Q: What does PBE+D3(BJ) give for lithium bismuth oxide (LiBiO₂) (P4mm) (remark: doubtful: the cell is unstable against strain in DFT)?
A: The elastic stiffness coefficient c11 is 115.8 GPa, the elastic stiffness coefficient c12 is 126.6 GPa, the elastic stiffness coefficient c13 is 13.68 GPa, the elastic stiffness coefficient c33 is 53.19 GPa and the elastic stiffness coefficient c44 is 7.51 GPa.

Task: estimate the DFT-PBE result for GaAlNP (Pm) (remark: doubtful: it includes the strain energy of another functional's geometry).
Answer: E_form -0.39 eV per atom

Q: What does DFT-PBE give for In3Ga2As2Sb3 (Cm) (+1.5% uniaxial strain along [100])?
A: The calculated band-gap energy is 0.00 eV.

Q: What does DFT-PBE give for L12 Ni₃Pd (Pm3̄m)?
A: The spin polarisation near the Fermi level is -81.86 % and the largest atomic spin magnetic moment is 0.757 μB.

Q: What does r²SCAN+D3(BJ) give for TaTe2 (Pnma)?
A: The E_form is -0.40 eV per atom.

Task: estimate the r²SCAN+D3(BJ)-ATM result for LiAlTe2 (Amm2).
Answer: E_form -0.57 eV per atom

Task: estimate the DFT-PBEsol result for AlPt3 (Pm-3m) (on the lattice of FePt3) (remark: without LO-TO splitting).
Answer: maximum zone-center phonon frequency (no LO-TO splitting) 233 cm-1

Q: What does DFT (LDA) give for Ta4GeC3 (P-43m) (+1% uniaxial strain along [001])?
A: The lowest zone-centre optic mode frequency (negative when imaginary) is 96.32 cm-1.

Q: What does GLLB-SC give for Zn₃S₂Te (P3m1)?
A: The conduction-band effective mass is 0.18 m0.

Task: estimate the MS2 result for ordered Ba₀.₅Sr₀.₅Bi₃ (P4/mmm) (remark: doubtful: it includes the strain energy of another functional's geometry).
Answer: E_form -0.51 eV per atom

Q: What does DFT-PBEsol give for ZnGeSi₂N₄ (I4̄) (P = 6 GPa)?
A: The calculated band-gap energy is 0.00 eV.

Task: estimate the rev-vdW-DF2 result for tin oxide (Sn₅O₆) (P2₁/c).
Answer: conduction-band effective mass 0.68 m0

Task: estimate the DFT (LDA) result for iron cobalt boride (Fe₅Co₃B₄) (Cm).
Answer: volume per atom 8.3 A^3/atom

Q: What does PBE0@PBE give for an ultrathin sheet of zirconium sulfide (ZrS₂) (+2% in-plane biaxial strain)?
A: The calculated lowest direct bandgap is 3.563 eV.

Q: What does PET-OMat-S (machine-learned potential) give for rubidium scandium silver chloride (Rb₂ScAgCl₆) (P4/mmm)?
A: The E_form is -1.91 eV per atom.

Q: What does DFT-PBE give for CuCo2O4 (Fd-3m)?
A: The crystallographic density D_x is 6.080 g cm⁻³, the mean distance to the closest neighbouring atom is 1.925 Å, the length of lattice vector a is 8.124 Å and the mean distance d_avg of the 4 nearest atoms from the O site is 1.930 Å.
In the lab, it shows a = 8.04 Å (spinel).

Q: What does PET-OMat-S (machine-learned potential) give for Mn3SeO6 (R3)?
A: The K_0 is 92 GPa.

Q: What does SevenNet-0 (machine-learned potential) give for ordered Sn₀.₆₂₅Ge₀.₃₇₅ (P4̄3m)?
A: The E_form is 0.04 eV per atom.

Task: estimate the DFT-r2SCAN result for zinc aluminum lead oxide (ZnAl₂PbO₆) (P6̄m2) (using the ZnSc₂PbO₆ cell parameters).
Answer: density of states within about 0.2 eV of the Fermi energy 0.133 states/eV per atom

Task: estimate the DFT-PBE result for K₄ZnSbAs (R3m).
Answer: volume per atom 40.7 A^3/atom

Q: What does DFT-PBEsol give for RuNiGe2 (P21/m) (-1.2% biaxial strain in the (001) plane)?
A: The volume per atom is 13.7 A^3/atom.

Task: estimate the SevenNet-0 (machine-learned potential) result for D03 Fe₃Al (P = 5 GPa).
Answer: volume per atom 11.4 A^3/atom

Q: What does DFT-r2SCAN give for L11 CuPt (R-3m) (on the lattice of NiPt)?
A: The average v_F is 8.401 10⁵ m/s.

Q: What does DFT-PBE give for ZrC (P63mc)?
A: The volume per atom is 15.3 A^3/atom.
In the lab, ZrC (Fm-3m) shows a volume of 12.98 Å³/atom (298 K, diffraction).

Task: estimate the DFT (LDA) result for an ultrathin sheet of ZrNBr (-1% in-plane biaxial strain).
Answer: ΔE vs. the undeformed cell 2.861 meV atom⁻¹ and mean normal membrane stress (tension positive) -1.806 N/m

Q: What does DFT-PBEsol give for ordered Ta₀.₅Nb₀.₅Ru (P4/mmm) (remark: without LO-TO splitting)?
A: The maximum zone-center phonon frequency (no LO-TO splitting) is 205 cm-1.

Task: estimate the r²SCAN+D4 result for Cs₂TeBrF₆ (Fm3̄m).
Answer: density of states within about 0.2 eV of the Fermi energy 0.406 states/eV per atom

Q: What does DFT-PBE give for ordered Ga₀.₅In₀.₅As₀.₅Sb₀.₅ (Pmm2) (uniaxially strained by +1% along [010]) (remark: without LO-TO splitting)?
A: The maximum zone-center phonon frequency (no LO-TO splitting) is 212 cm-1.

Task: estimate the DFT-r2SCAN result for hafnium tungsten nitride (HfWN₂) (P3m1).
Answer: density of states within about 0.2 eV of the Fermi energy 0.233 states/eV per atom and average v_F 2.278 10⁵ m/s

Task: estimate the DFT-PBEsol result for perovskite-type RbNbO₃ (Amm2) (biaxially strained by -1.5% in the (001) plane) (remark: without LO-TO splitting).
Answer: maximum zone-center phonon frequency (no LO-TO splitting) 608 cm-1

Q: What does vdW-DF-C09 give for Ru₃Ga intermetallic (Fm3̄m) (remark: doubtful: it includes the strain energy of another functional's geometry)?
A: The E_form is 0.16 eV per atom.

Q: What does MS2 give for indium vanadium oxide (InVO₄) (I4₁/a) (remark: doubtful: it includes the strain energy of another functional's geometry)?
A: The E_form is -2.12 eV per atom.